formula, symmetry, system, method, remark, result, expt.
barium nickelate, Pm-3m, -, PBEsol+U, doubtful, mean atomic volume 12 A^3/atom, BaNiO3 (P63mc): volume = 13.20 Å³/atom (diffraction)
BeZnS2, P3m1, [1-100] axis strained uniaxially by -3%, DFT (r2SCAN), -, unit-cell parameter a 3.549 Å; c lattice constant 6.017 Å; mass density 3.434 g cm⁻³; mean distance to the closest neighbouring atom 2.155 Å; d_min(S–first shell) 2.098 Å; first-shell S bond distance (max.) 2.311 Å, -
Rb2TlGaSe6, Cm, -, PET-OMat-S (machine-learned potential), doubtful: it relaxed to a cell whose proportions differ from the given one's by over 8%, lowest q = 0 optical phonon frequency ν_opt (minus sign if imaginary) -62.27 cm⁻¹, -
Pb2Sn3HgSe6, Cm, at the lattice parameters of Pb2Sn3HgS6, DFT-PBEsol, without LO-TO splitting, maximum zone-center phonon frequency (no LO-TO splitting) 178 cm⁻¹, -
Ti4ZnInO2, P-6m2, -, optB88-vdW, -, mean atomic volume 14 A^3/atom, -
SrCdZn2In, Imm2, -, MACE-MPA-0 (machine-learned potential), -, formation energy -0.2 eV/atom, -
YPdCdGe2, I-4m2, -, hybrid DFT (HSE06), without LO-TO splitting, maximum zone-center phonon frequency (no LO-TO splitting) 288 cm⁻¹, -
In2ZnGeN4, I-4, -, DFT (r2SCAN), without LO-TO splitting, maximum zone-center phonon frequency (no LO-TO splitting) 694 cm⁻¹, -
GaB2NP2, P3m1, -, DFT (r2SCAN), -, calculated E_g (direct) 1.306 eV, -
BaPb2MgO, P4/mmm, -, DFT (r2SCAN), without LO-TO splitting, maximum zone-center phonon frequency (no LO-TO splitting) 330 cm⁻¹, -
lead(IV) sulfide, Fd-3m, -, DFT-PBEsol, -, mean atomic volume 26 A^3/atom, -
Cu2MnSiSe4, I-42m, biaxially strained by +0.8% in the (001) plane, hybrid DFT (HSE06), -, mean atomic volume 22 A^3/atom, -
Au3NbSe2Te2, Cmm2, at the lattice parameters of Ag3NbSe2Te2, GW (G0W0 from r²SCAN), -, calculated E_g (direct) 1.881 eV, -
LaTaC2, R-3m, -, DFT-PBEsol, -, elastic-constant Debye temperature T_D 473.5 K, -
Sc3Zn2Ga, P-3m1, -, v2-sregTM, -, density of electronic states g(E) within roughly 0.2 eV on either side of the Fermi level 0.742 states/eV per atom, -
MgLaSn, P63/mmc, -, DFT-PBEsol, -, formation energy -0.6 eV/atom, -
K2ScInI4Br2, P-1, at the lattice parameters of Rb2ScInI4Br2, DFT-PBEsol, -, "lowest q = 0 optical phonon frequency ν_opt (minus sign if imaginary) 23.08 cm⁻¹; mean electronic dielectric constant ε_∞ 4.438; n_avg (long-wavelength limit, mean over directions) 2.107", -
TaRh2B4, Immm, -, DFT (LDA), -, mean atomic volume 9 A^3/atom, -
BaSrTiSe4, P21/m, -, hybrid DFT (HSE06), -, "mass density 4.558 g cm⁻³; mean distance to the closest neighbouring atom 2.606 Å; unit-cell parameter a 7.125 Å; unit-cell parameter b 7.067 Å; c lattice constant 8.963 Å; ∠(a, c) of the conventional cell 108.1 °", -
Zr2MoPt, Fm-3m, -, RPA@r²SCAN, -, formation energy -0.6 eV/atom, -
AlNb2Mo2W, Cm, -, DFT (LDA), doubtful: it includes the strain energy of another functional's geometry, AlNb2Mo3–AlNb2W3 mixing energy (Cmmm endmembers as reference) 4.894 meV per atom, -
Y5InN6, P2/m, biaxially strained by +1.6% in the (010) plane, DFT-PBEsol, -, strain energy 7.841 meV per atom; mean in-plane stress σ_∥ (positive = tensile) 5.469 GPa, -
Nb3WMo6, Amm2, -, PET-OMat-S (machine-learned potential), -, aggregate shear-wave velocity V_S 2.973 km s⁻¹; elastic-constant Debye temperature T_D 389.6 K, -
VPt, P4/mmm, biaxially strained by +3% in the (100) plane, hybrid DFT (HSE06), -, calculated band-gap energy 0.0 eV, -